Calculated properties

Sn<sub>2</sub>ZnHgP<sub>4</sub> [I-4] / r2SCAN+rVV10 / formation energy per atom: -0.13 eV atom⁻¹
MgThSbN [P4/nmm] / r2SCAN / formation energy per atom: -1.32 eV atom⁻¹
B2 RhGa [Pm-3m] / r2SCAN / formation energy per atom: -0.73 eV atom⁻¹; vs measured: formation enthalpy -0.7587 eV/atom (powder, high-temperature direct synthesis calorimetry)
WY<sub>6</sub>O<sub>12</sub> [R-3] / r2SCAN+rVV10 / formation energy per atom: -3.68 eV atom⁻¹; vs measured: formation enthalpy -6694 kJ/mol
HgMgSi<sub>2</sub>O<sub>6</sub> [C2/c] / r2SCAN / formation energy per atom: -2.51 eV atom⁻¹
ZnMg<sub>23</sub>Sb<sub>4</sub>As<sub>4</sub>N<sub>8</sub> [Amm2] / r2SCAN / formation energy per atom: -0.78 eV atom⁻¹
Ga<sub>3</sub>Pd<sub>4</sub>Cs [P4/mmm] / r2SCAN+rVV10 / formation energy per atom: -0.43 eV atom⁻¹
Ga<sub>6</sub>In<sub>9</sub>TlK<sub>2</sub>O<sub>24</sub> [P-3m1] / r2SCAN / formation energy per atom: -1.86 eV atom⁻¹
SrSc7In7TiF48 [P1] / r2SCAN0 / formation energy per atom: -3.68 eV atom⁻¹
Cs<sub>5</sub>As<sub>3</sub>O<sub>10</sub> [P4<sub>1</sub>2<sub>1</sub>2] / r2SCAN / formation energy per atom: -1.78 eV atom⁻¹
Ir<sub>5</sub>FeLa<sub>4</sub> [C2] / r2SCAN / formation energy per atom: -0.60 eV atom⁻¹
NbPt5Si2 [P4/mcc] / r2SCAN+rVV10 / formation energy per atom: -0.51 eV atom⁻¹
RuY<sub>12</sub>Ge<sub>8</sub>Si<sub>3</sub> [Amm2] / r2SCAN / formation energy per atom: -0.90 eV atom⁻¹
TiZr<sub>4</sub>CN<sub>4</sub> [I4/m] / r2SCAN / formation energy per atom: -1.74 eV atom⁻¹
TiCs<sub>2</sub>Cl<sub>4</sub> [Pnma] / r2SCAN+U / formation energy per atom: -2.05 eV atom⁻¹
InAlS3 [Cc] / HSE06 / formation energy per atom: -0.92 eV atom⁻¹